Computed values

Task: estimate the r²SCAN result for Ba₂SiTe₄ (No. 11).
Answer: net moment 0.00 μB/atom

Task: estimate the r²SCAN result for beta-Na₂S₂ (remark: without LO-TO splitting).
Answer: top optical phonon 450 cm-1
In the lab, it shows a highest zone-centre phonon of 450 cm⁻¹ (powder, Raman).

Task: estimate the r²SCAN result for Ba₂LaAsO₆ (No. 225).
Answer: static permittivity 23.3

Q: What does rev-vdW-DF2 give for BeICl (Cmmm)?
A: The net moment is 0.00 μB/atom.

Q: What does r²SCAN+rVV10 give for Li6MgO (R-3m)?
A: The spin polarisation of the current, negative for the minority spin is 0.0 %, the root-mean-square Fermi velocity is 6.25 10⁵ m/s, the lowest plasma frequency of any direction is 0.40 eV, the resistivity times mean free path is 19.2 10⁻¹⁶ Ω m², the resistivity times mean free path, along the best axis is 12.9 10⁻¹⁶ Ω m² and the resistivity times mean free path, along the worst axis is 922.3 10⁻¹⁶ Ω m².

Q: What does PBEsol give for LaPtP (No. 109)?
A: The logarithmic mean energy of the phonons that couple is 13.4 meV, the London penetration depth without defects is 93 nm, the coherence length without defects is 343 nm, the spread of the superconducting gap over the Fermi surface is 91 % and the product of λ and the phonons' mean square energy is 143 meV².

Q: What does at 0 K, r²SCAN+rVV10 give for Zn₄SbPI₂ (No. 7)?
A: The largest clamped Pockels coefficient r is 8.07 pm/V, the clamped n³r in the best direction is 150.6 pm/V and the largest clamped n³r over the permittivity along the field is 11.90 pm/V.

Task: estimate the r²SCAN+rVV10 result for Cs₂PdCl₂F₂ (No. 65).
Answer: calculated band gap 1.99 eV

Q: What does r²SCAN+rVV10 give for BaHgSnS₄ (No. 40)?
A: The calculated band gap is 2.29 eV.
Measurements on it find a band gap of 2.77 eV (powder).

Q: What does r²SCAN+rVV10 give for RbAg₂CuTe₂ (No. 12)?
A: The mean electron mass is 0.18 m_e.

Q: What does r²SCAN with independent particles and HSE06's gap, at long wavelengths give for cristobalite-type BPO₄ (gap: HSE06, wavelength: 589, thickness: 500)?
A: The long-wave refractive index by independent particles is 1.58 and the long-wave birefringence by independent particles is 0.012.
In the lab, it shows a refractive index of 1.597 (high-cristobalite type, at 589 nm, mean index) and a size of the birefringence of 0.0052 (at 1014 nm).

Q: What does r²SCAN give for NaMo₆Se₂S₆ (No. 148) (no spin)?
A: The energy of formation is -0.82 eV/atom.

Task: estimate the r²SCAN+rVV10 result for Cs₃RhClF₅ (No. 12).
Answer: density 4.66 g/cm³, energy above competing phases 3 meV/atom and cohesive energy 3.90 eV/atom

Q: What does r²SCAN give for MgNiGa₂ (No. 63)?
A: The energy of formation is -0.34 eV/atom.

Q: What does PBEsol, at 300 K with vibrations give for PrB₂C₂ (No. 127)?
A: The volume at 300 K with vibrations by PBEsol is 11.17 Å³ per atom.
When PrB2C2 (P4/mbm) is measured, the volume is 11.07 Å³/atom (diffraction).

Task: estimate the r²SCAN, of the electrons alone, at long wavelengths result for Ba₂BiVO₆ (No. 36).
Answer: refractive index 1.900 and birefringence 0.171

Task: estimate the r²SCAN result for ThTa₂O₇ (No. 12).
Answer: volume 12.5 Å³/atom

Task: estimate the r²SCAN+rVV10 result for KBa4As3O (I4/mcm).
Answer: energy of formation -1.61 eV/atom

Q: What does HSE06 give for KCa₄(BO₃)₃ (No. 38)?
A: The calculated band gap is 6.29 eV.

Q: What does r²SCAN give for Y₂NS (No. 166)?
A: The phonon-limited resistivity at 300 K along the best direction in r2SCAN is 29.16 μΩ cm and the product of density and phonon-limited resistivity at 300 K is 165.7 μΩ cm g/cm³.

Task: estimate the r²SCAN result for LaCo₄Si₃P₉ (No. 146).
Answer: energy of formation -0.60 eV/atom

Q: What does r²SCAN+rVV10 give for (H₃O)ReO₄ (No. 76)?
A: The energy of formation is -1.38 eV/atom.

Q: What does PBEsol give for RbBO2 (Fd-3m) (remark: without LO-TO splitting)?
A: The top optical phonon is 991 cm-1.

Q: What does HSE06 give for (NH₄)₃Si₄H₈Cl₃ (No. 3)?
A: The calculated least direct gap is 3.73 eV.

Task: estimate the r²SCAN result for CaYSi₄ (No. 164).
Answer: density 3.31 g/cm³, energy above competing phases 91 meV/atom, cohesive energy 4.59 eV/atom and states at Fermi level 0.36 per eV per atom

Task: estimate the the Wannier-Mott model (on r²SCAN's masses and permittivity) result for Li₂TlAlS₄ (No. 31).
Answer: radius of the exciton by the Wannier-Mott model 9.5 Å and binding energy of the exciton by the Wannier-Mott model 0.154 eV

Q: What does r²SCAN+rVV10 give for NbC2O4 (Cm) (remark: without LO-TO splitting)?
A: The top optical phonon is 1833 cm-1.

Q: What does DD-RSH-CAM with spin-orbit coupling give for GaAsO₄ (No. 82)?
A: The calculated band gap is 8.72 eV.

Q: What does r²SCAN give for Li₂CaSiO₄ (No. 8)?
A: The static permittivity is 9.8.

Q: What does HSE06 give for B₂S₃ (No. 14)?
A: The calculated band gap is 2.87 eV.
As measured, B2S3 (phase not stated) has a band gap of 3.7 eV.

Q: What does r²SCAN give for LiBaBr₃ (No. 40)?
A: The density is 4.25 g/cm³, the energy above competing phases is 20 meV/atom and the cohesive energy is 3.73 eV/atom.

Q: What does r²SCAN give for LuPd₃ (No. 221)?
A: The phonon-limited resistivity at 300 K is 8.7 μΩ cm.